DFT results

We ran r²SCAN+rVV10 on the Ba$_3$SrCa$_2$W$_2$O$_{12}$(0 0 1) surface (P1, triclinic) (remark: may be polar) and found that its surface energy γ is 1.99 J m⁻².
We ran DFT (r2SCAN) on In2ZrSe3 (P21/m) and found that its K$_0$ is 17 GPa.
When Ba$_6$Ag$_2$Zn (Fmmm, orthorhombic) is calculated with DFT (r2SCAN), the average volume per atom is 43.8 A^3/atom.
We ran a calculation of effective masses (r²SCAN on HSE06's structure, without spin-orbit coupling) on spinel Lu$_2$MgS$_4$ and found that its abs(E$_c$↑ − E$_c$↓) is 0.00 eV, its energy of the next band above the CBM at the same k-point, relative to the CBM is 0.43 eV, its smallest separation ΔE$_{min}$ to the next band for near-edge hole states is 0.00 eV, its minimum eigenvalue of the hole effective-mass tensor is 1.12 m₀, its highest hole effective mass in any crystal direction is 1.12 m₀ and its splitting between the spin-up and spin-down valence band maxima is 0.00 eV.
When InGa$_2$Sb$_3$ (Cc, monoclinic) is calculated with r²SCAN+rVV10, the κ$_{lat}$ along the a axis at 300 K from the phonon Boltzmann equation in r2SCAN is 14.00 W m-1 K-1, the component of the lattice thermal conductivity tensor along b at 300 K (DFT-r2SCAN, BTE) is 12.90 W m-1 K-1, the κ$_L$ along c at 300 K (r2SCAN-BTE) is 13.53 W m-1 K-1, the r2SCAN BTE mean free path Λ$_{50}$ at 50% thermal conductivity accumulation at 300 K is 337.2 nm, the isotopically pure average lattice thermal conductivity at 300 K (r2SCAN, BTE) is 13.55 W m-1 K-1 and the relative weight of four-phonon processes in the scattering of heat-conducting phonons at 300 K (r2SCAN Boltzmann transport) is 14.8 %.
We ran DFT (r2SCAN) on the Rh$_6$In$_2$Si(3 1 1) surface (Fm$\bar{3}$m, cubic) and found that its surface energy γ is 1.50 J m⁻².
We ran Boltzmann equation in r²SCAN, with Ge's mass set to 28.1 on Mg2GeO4 (Fd-3m) (temperature: 300, grain: 50, mass of: Ge, mass: 28.1) and found that its relative coherence contribution to the lattice thermal conductivity at 300 K (BTE, r2SCAN, one element's mass changed) is 2.24 %, its 4-phonon to total scattering rate ratio τ$_{4ph}$⁻¹/τ$_{tot}$⁻¹ for heat-carrying modes with one element's mass rescaled (phonon BTE, r2SCAN, 300 K) is 3.6 %, its mean free path Λ$_{50}$ at which the normalized cumulative κ$_{lat}$ reaches 0.5 (r²SCAN BTE, one element's mass modified, T = 300 K) is 77.1 nm, its r2SCAN phonon thermal conductivity in the a direction at 300 K from Boltzmann transport theory with one element's mass artificially altered is 42.45 W m-1 K-1, its phonon thermal conductivity along the b axis at T = 300 K from r²SCAN Boltzmann transport calculations with the mass of one atomic species modified is 42.45 W m-1 K-1 and its phonon thermal conductivity in the c direction at 300 K from the BTE with r2SCAN force constants and one element assigned a different mass is 42.45 W m-1 K-1.
When Mn2V3O8 (C2/m) is calculated with Boltzmann equation in r²SCAN+U, the off-diagonal share of the phonon thermal conductivity at 300 K in an r2SCAN+U BTE calculation is 10.58 % and the mean relative phonon linewidth at 300 K (BTE, r2SCAN+U) is 3.30 %.
When the YNiIn(10$\bar{1}$1) surface (P$\bar{6}$2m, hexagonal) (NSP calculation) is calculated with DFT (r2SCAN), the surface energy γ is 1.34 J m⁻².
We ran DFT (r2SCAN) on TaIr$_8$ (I4/mmm, tetragonal) and found that its average volume per atom is 14.5 A^3/atom.
When NaBa$_4$Al$_2$B$_8$O$_{18}$Br$_3$ (P4$_2$nm, tetragonal) is calculated with r²SCAN0, the net magnetic moment μ is 0.00 μB per atom.
When chalcopyrite BeSnAs$_2$ is calculated with DFT (r2SCAN), the density ρ is 5.18 g cm⁻³ and the energy relative to competing phases is -72 meV per atom.
When the (001) surface of Sc2Se3 (Fddd) is calculated with r²SCAN+rVV10, the surface energy γ is 0.63 J m⁻².
When ZnSnAsP (I2$_1$2$_1$2$_1$, orthorhombic) is calculated with harmonic phonons in HSE06 (as a correction to r²SCAN's), the average vibrational frequency calculated with the HSE06 hybrid functional is 189 cm-1, the E$_{ZPE}$ from HSE06 phonons is 35.2 meV per atom, the lowest phonon frequency at cell-doubling wavevectors (HSE06, negative if imaginary) is 56 cm-1, the highest HSE06 phonon frequency is 345 cm-1, the HSE06 rms displacement of Sn along one axis at 0 K is 0.0376 Å and the ⟨F⟩_Sn (HSE06) is 185 N/m.
When Li2SnS3 (Cc) is calculated with r²SCAN+rVV10, the K$_0$ is 35 GPa.
When LiGeSbSe$_3$ (P3m1, trigonal) (gap: HSE06, wavelength: 1550, thickness: 500) is calculated with r²SCAN+rVV10 with independent particles and HSE06's gap, at long wavelengths, the n(0) (IPA) is 4.21 and the static birefringence Δn (IPA) is 0.255.
When Ca$_3$Cu$_4$Sn$_4$ (Immm, orthorhombic) is calculated with DFT (r2SCAN), the E$_f$ is -0.39 eV atom⁻¹.
When the La$_3$Sc$_5$O$_{12}$(1 0 0) surface (Ia$\bar{3}$d, cubic) is calculated with DFT (r2SCAN), the surface energy γ is 1.31 J m⁻².
When β-Al2TiO5 (Cmcm) is calculated with DD-r²SCANH, the offset of the lowest direct gap above the band gap computed with DD-r²SCANH is 0.25 eV.
When Y$_4$Zn$_3$In (R$\bar{3}$m, rhombohedral) is calculated with r²SCAN, harmonic, the square root of the one-axis MSD of zinc atoms at 298 K calculated with the r²SCAN functional is 0.121 Å.
When Ti2C (R-3m) (spin-orbit: if heavy) is calculated with DFT (r2SCAN), the Allen-Dynes logarithmic average frequency ω$_{ln}$ (r2SCAN, any SOC correction included) is 28.4 meV, the defect-free London length λ$_L$ calculated with r2SCAN, including the spin-orbit correction if any is 62 nm, the ξ$_0$ (clean limit, r2SCAN + any SOC correction) is 681 nm and the λ × mean-squared phonon energy from r2SCAN (SOC correction included, if any) is 578 meV².
We ran hybrid DFT (HSE06) on FeV$_2$O$_6$ (C2/m, monoclinic) and found that its E$_f$ is -2.26 eV atom⁻¹. In the lab, FeV2O6 (phase not stated) shows a formation enthalpy of -1899 kJ/mol (298 K).
When CdTe is calculated with r²SCAN's bands fitted to HSE06's (with spin-orbit coupling), the E$_{CBM}$ − E$_{VBM}$ of the bands used (HSE06+SOC) is 1.28 eV.
When Lu$_2$TeO$_6$ (P4$_2$/mnm, tetragonal) is calculated with DFT (r2SCAN), the G is 85 GPa and the modulus of elasticity in tension is 219 GPa.
When BaSr$_3$Mn$_4$O$_{12}$ (P$\bar{6}$m2, hexagonal) is calculated with r²SCAN+U, the K$_0$ is 136 GPa.
We ran DFT (r2SCAN) on the SrPd$_2$Zn$_2$(1 1 4) surface (I4/mmm, tetragonal) and found that its vacuum work function is 3.55 eV.
We ran Boltzmann equation in r²SCAN on SrAl(BO$_3$)F$_2$ (P$\bar{6}$2c, hexagonal) and found that its coherence fraction κ$_C$/(κ$_P$ + κ$_C$) at 300 K from r2SCAN BTE calculations is 18.61 %, its κ$_L$,max/κ$_L$,min at 300 K (r2SCAN, BTE) is 1.15, its minimum principal component of κ$_{ph}$(300 K) from the BTE at the r²SCAN level is 1.70 W m-1 K-1, its r2SCAN Boltzmann-equation mean phonon linewidth relative to frequency at 300 K is 4.66 % and its lattice thermal conductivity (κ$_{xx}$ + κ$_{yy}$ + κ$_{zz}$)/3 at 300 K in r2SCAN is 1.87 W m-1 K-1.
We ran DFT (r2SCAN) on Ac$_2$Hg$_5$ (Ibam, orthorhombic) and found that its spectral width of the hyperbolic region is 0.00 eV, its C* is 6, its lightness in CIE L*a*b* colour space is 81, its CIELAB a* is 3, its b* (yellowness/blueness) is 5 and its minimum plasma energy over polarizations is 2.97 eV.
When the WGe$_2$(2 1 0) surface (Pnma, orthorhombic) is calculated with DFT (r2SCAN), the surface energy γ is 1.94 J m⁻².
When phoenicochroite (Pb$_2$CrO$_5$) is calculated with DD-r²SCANH with spin-orbit coupling, the computed bandgap is 3.24 eV. When Pb2CrO5 (C2/m) is measured, the band gap is 2.2 eV (film, spectral photoconductivity).
We ran DFT (r2SCAN) on Y$_2$Pt$_3$Ge$_5$ (Ibam, orthorhombic) and found that its net magnetic moment μ is 0.00 μB per atom.
When CaZnF$_4$ (I4$_1$/a, tetragonal) (temperature: 300) is calculated with hybrid DFT (HSE06), the phonon thermal conductivity along c at 300 K from Boltzmann transport calculations with the HSE06 hybrid functional is 2.01 W m-1 K-1.